* Nb-Mo compound NbMo2 [P-3m1]: PBEsol+SOC density of states within about 0.2 eV of the Fermi level 0.856 states/eV per atom, mean Fermi velocity 5.898 10⁵ m/s
* S2Se2SnZr [Pm]: DFT-LDA (remark: doubtful: it includes the strain energy of another functional's geometry) energy of formation -0.91 eV/atom
* Br2CsISn perovskite [P4/mmm], +2% strain along [110], no Poisson relaxation: GGA-PBEsol (remark: doubtful: the gap is so narrow that the bands may be inverted) mean electron mass 0.05 m_e
* Y-Hf-Zr compound YHf2Zr [Pmm2]: GGA-PBEsol bulk modulus 85 GPa
* C2SiSn [P3m1], under biaxial strain of -2.4% in the (0001) plane: GGA-PBEsol mean electron mass 0.46 m_e
* cobalt nickel silicide Co3NiSi4 [R3], pressure: 4 GPa: GGA-PBE lattice constant a 6.239 Å, lattice constant c 7.680 Å, density 6.692 g/cm³, mean distance to the nearest neighbour 2.314 Å, shortest distance from Ni to its first shell of neighbours 2.338 Å, longest distance from Ni to its first shell of neighbours 2.719 Å
* rock-salt RbCl [Fm-3m]: GGA-PBEsol volume 35.0 Å³/atom; vs lab value: volume 35.60 Å³/atom (diffraction)
* Ti-Ta-Co compound TiTaCo6 [P4/mmm]: GGA-PBEsol (remark: doubtful: it includes the strain energy of another functional's geometry) energy of formation -0.27 eV/atom
* lead niobium oxide Pb4Nb2O9 [P-3m1], pressure: 4 GPa: SevenNet-0 (machine-learned potential) volume 15.8 Å³/atom
* Mn-Li compound MnLi3 [P4/mmm]: GGA-PBE calculated band gap 0.00 eV
* aluminum gallium phosphide Al3GaP4 [P-43m], +1.5% strain applied along the [001] axis: GGA-PBEsol (remark: without LO-TO splitting) top optical phonon 433 cm-1
* barium hafnium titanium oxide Ba3HfTi2O9 [P4/mmm]: r²SCAN calculated band gap 2.18 eV
* GeO3Ti [Pm-3m]: GGA-PBEsol Poisson's ratio (Hill average) 0.304, longitudinal speed of sound in a polycrystal 7.984 km/s, transverse speed of sound in a polycrystal 4.240 km/s, elastic Debye temperature 628.4 K
* indium gallium antimonide In3GaSb4 [Cm]: GGA-PBE volume 34.8 Å³/atom
* sodium tantalum niobium oxide Na2TaNbO6 [R3], pressure: 4 GPa: r²SCAN calculated smallest direct gap 3.344 eV
* B6Ba2NiO12 [R-3]: PET-OMat-S (machine-learned potential) lowest optical phonon at the zone centre (negative if imaginary) 98.79 cm⁻¹
* Co5O12Sb [C2/m]: PBE+D3(BJ) density of states within about 0.4 eV of the Fermi level 0.619 states/eV per atom, spin polarisation near the Fermi level -68.65 %, largest spin moment on one atom 0.679 μB
* Y2GaVO7 [Cm]: SevenNet-l3i5 (machine-learned potential) lowest optical phonon at the zone centre (negative if imaginary) 105.3 cm⁻¹
* indium gallium aluminum nitride In2Ga3AlN6 [P3m1]: PET-OMAD-S (machine-learned potential) lowest optical phonon at the zone centre (negative if imaginary) 54.05 cm⁻¹
* LaFe3B4O12 [R32], -0.75% biaxial strain in the (0001) plane: r²SCAN (remark: not the ground state; doubtful) mean electron mass 8.51 m_e
* lutetium scandium tantalum oxide LuScTa2O8 [P2]: rSCAN mean electron mass 1.76 m_e
* CoAl [P3m1]: r²SCAN density of states within about 0.2 eV of the Fermi level 0.727 states/eV per atom, mean Fermi velocity 2.734 10⁵ m/s, spin polarisation near the Fermi level -57.38 %, largest spin moment on one atom 1.711 μB
* Ag-Cu-Ni-Sn compound Ag2Cu3NiSn2 [Amm2], under biaxial strain of -1% in the (001) plane: GGA-PBE density of states within about 0.2 eV of the Fermi level 0.387 states/eV per atom
* α-cristobalite SiO2 [P41212]: GGA-PBE volume 15.3 Å³/atom; vs lab value: volume 14.40 Å³/atom (338 K, diffraction)
* YTaO4 [P-4m2]: r²SCAN (remark: doubtful) mean electron mass 0.73 m_e
* InGaPAs [Pmm2], +0.75% biaxial strain in the (001) plane: GGA-PBE lowest optical phonon at the zone centre (negative if imaginary) 66.04 cm⁻¹
* D03 LaMg3: r²SCAN density of states within about 0.2 eV of the Fermi level 0.445 states/eV per atom, mean Fermi velocity 6.203 10⁵ m/s
* As4Nb2P3SbTa2 [Cm], under biaxial strain of -1.5% in the (010) plane: SevenNet-l3i5 (machine-learned potential) volume 17.8 Å³/atom
* zirconium tin oxide ZrSnO4 [Cmmm]: HSE calculated smallest direct gap 3.670 eV
* PbHgS2 [R3m]: rev-vdW-DF2 hole mass (harmonic mean over directions) 0.880 m_e, shear modulus (Hill average) 8.89 GPa, Young's modulus (Hill average) 24.79 GPa, elastic constant C11 48.92 GPa, elastic constant C12 30.74 GPa
* GeSi [Pmma], -1.6% strain applied along the [001] axis: PET-MAD-S 1.6 (machine-learned potential) volume 21.3 Å³/atom
* Hf3Ti3N4O6 [Cm]: GGA-PBEsol volume 12.5 Å³/atom